First-principles data

ZrMgN2 in No. 141 | DFT-HSE06 | lowest optical phonon at the zone centre (negative if imaginary): 179.1 cm⁻¹
CuCdScS3 in Cm | DFT-HSE06 | lowest optical phonon at the zone centre (negative if imaginary): 59.22 cm⁻¹
CuBiO2 in C2/m | DFT-PBEsol | lowest optical phonon at the zone centre (negative if imaginary): 59.00 cm⁻¹
Nd3SrN in Pm-3m | DFT-HSE06 | lowest optical phonon at the zone centre (negative if imaginary): -143.4 cm⁻¹
ZnBaO2 in No. 152, -2% uniaxial strain along [1-100] | DFT-r2SCAN | lowest optical phonon at the zone centre (negative if imaginary): 75.62 cm⁻¹
Fe4Ra2AsP3 in No. 38 | PET-MAD-S 1.6 (machine-learned potential) | lowest optical phonon at the zone centre (negative if imaginary): 63.91 cm⁻¹
LaZrBi in P4/nmm | DFT-HSE06 | lowest optical phonon at the zone centre (negative if imaginary): 64.14 cm⁻¹
corundum-type Ga2O3, -3.6% biaxial strain in the (10-10) plane, other dimensions held | DFT-PBEsol | lowest optical phonon at the zone centre (negative if imaginary): 171.3 cm⁻¹ | mean electronic relative permittivity: 4.210 | long-wavelength refractive index (mean over directions): 2.052; vs measured: Ga2O3 (R-3c): refractive index 2.01 (film, 269 nm, at 633 nm, spectroscopic ellipsometry); unstrained Ga2O3 (α, corundum, R-3c): electronic permittivity 3.69